According to DFT (PBEsol), InNbTaGe [P-3m1] has an electronic density of states near the Fermi level (within about 0.2 eV) of 0.709 states/eV per atom. According to DFT (PBEsol), Pb2Hg2SeTe3 [P-4m2] has a mh* (harmonic average over directions) of 0.379 m₀. At the DFT-LDA level, Na3CaYTe4 [P-43m] shows a calculated direct gap Eg,dir of 2.416 eV. At the SevenNet-l3i5 (machine-learned potential) level, SnPt2Ba5 [I4/mcm] (remark: without LO-TO splitting) shows a highest optical phonon frequency at Γ of 99 cm⁻¹. According to r2SCAN+rVV10, Mo2Se3Te [P3m1] has an a of 3.366 Å, a c of 13.37 Å, a density of 7.043 g cm⁻³ and a mean nearest-neighbor separation of 2.567 Å. According to DFT (PBEsol), Hf2SiGeO8 [Cmmm] has a compression modulus of 243 GPa. According to r2SCAN+rVV10, CdGe2ZnO4 [Imm2] has an enthalpy of formation of -1.14 eV per atom. At the DFT (PBEsol) level, Cd2Mg2CsAs3 [Pmmm] shows a mh* (harmonic average over directions) of 0.198 m₀. According to GFN1-xTB (tight binding), Ti3O [R32] (at 6 GPa) has a calculated energy band gap of 0.00 eV. According to MS-B86bl, HfCdMg3O6 [R3m] (remark: doubtful: it includes the strain energy of another functional's geometry) has an enthalpy of formation of -2.14 eV per atom. At the SCAN+rVV10 level, Co12Mo2WAl [P-6m2] (remark: doubtful: a missing or small moment may come from starting with too little spin, or none) shows an electronic density of states near the Fermi level (within about 0.4 eV) of 0.883 states/eV per atom. According to r2SCAN meta-GGA, body-centered cubic V (-1% biaxial strain in the (111) plane) has a cell volume per atom of 13.2 Å³/atom. As measured, unstrained V (Im-3m) has a volume of 13.82 Å³/atom (diffraction). At the r2SCAN meta-GGA level, Ti2Co2Hf3Si5 [Pmm2] shows a cell volume per atom of 17.2 Å³/atom. At the DFT (PBEsol) level, Fe13Ge3 [Pm-3m] (+0.75% biaxial strain in the (001) plane) shows a density of 8.756 g cm⁻³, a mean nearest-neighbor separation of 2.429 Å, a min. Fe–1NN distance of 2.418 Å, a maximum first-shell bond length around iron of 2.463 Å and a strain component in the direction normal to (001) of -1.014 %. At the SOGGA level, AgHg4 [I4/m] shows an enthalpy of formation of 0.03 eV per atom. According to r2SCAN+rVV10, Nb2FeS6 [Cm] (-1.6% uniaxial strain along [010]) has a calculated direct gap Eg,dir of 1.286 eV.